Crystal	Symmetry	Case	Theory	Mean atomic volume [Å^3/atom]	measured
ordered Ge0.5Si0.5	Fm-3m	-	DFT-PBEsol	17.4	-
molybdenum chromium boride (Mo2Cr21B6)	Fm-3m	-	DFT-PBE	10.8	-
ordered Ta0.5Nb0.5N	I41/amd	-	DFT-PBEsol	10.5	-
beta-cobalt aluminide	-	biaxial ε∥ = -0.5%, (110) plane	EAM (force field)	10.9	-
PbHf2SiO8	Pm	-	DFT-PBEsol	11.6	-
gallium aluminum nitride (Ga2AlN3)	P3m1	under uniaxial strain of +1.5% in the [11-20] direction	PW91	11.6	-
ordered Si0.5Ge2.5N4	Pm	-	DFT-PBE	12.3	-
MgLi2	Fd-3m	+1% biaxial strain in the (001) plane	DFT (LDA)	18.7	-
strontium zirconium indium nitride (Sr3Zr3In2N2)	P-4m2	-	PET-OMat-S (machine-learned potential)	23.0	-
L11 NiCu	R-3m	-0.8% uniaxial strain along [1-100]	PET-MAD-S 1.6 (machine-learned potential)	10.8	-
Sn3CGe2	I-4m2	biaxial ε∥ = +0.75%, (001) plane	DFT-PBE	25.1	-
Sm-Co-Ga compound SmCo3Ga2	P6/mmm	-	DFT-PBE	15.2	-
yttrium aluminum indium nitride (YAl2InN4)	Pmm2	-	PET-OMat-S+D3(BJ) (machine-learned potential)	10.9	-
Mg-Nb compound MgNb3	Pm-3n	biaxial ε∥ = +1%, (001) plane	PET-OMat-S (machine-learned potential)	18.8	-
ZrCoBi	F-43m	+1.5% biaxial strain in the (110) plane	DFT-PBE	20.4	-
Co-Pt-Cu compound CoPtCu	P3m1	biaxial ε∥ = +0.8%, (0001) plane	MACE-MPA-0 (machine-learned potential)	13.4	-
Mo4GaCP2	P-3m1	-	DFT-PBE	14.2	-
ordered Ga0.125Al0.875	Cmmm	under uniaxial strain of -2% in the [010] direction	MACE-MPA-0 (machine-learned potential)	16.5	-
ordered Hg0.75Zn0.25Se	P3m1	-	Stillinger-Weber (force field)	26.6	-
ordered GeS0.2Te0.8	Cm	-	DFT-PBE	26.8	-
Hf3Si3N8	Pm	-	MACE-MPA-0+D3(BJ) (machine-learned potential)	13.1	-
hafnium nickel silicide (Hf3NiSi4)	Pm	biaxial ε∥ = +2.25%, (010) plane	PET-OMat-S (machine-learned potential)	16.7	-
CuMnO2	P-1	at 3 GPa	DFT-r2SCAN	11.2	CuMnO2 (C2/m) at ambient pressure: volume = 11.38 Å³/atom (diffraction)
HfNbO4	C2/m	-	DFT-PBE	14.0	-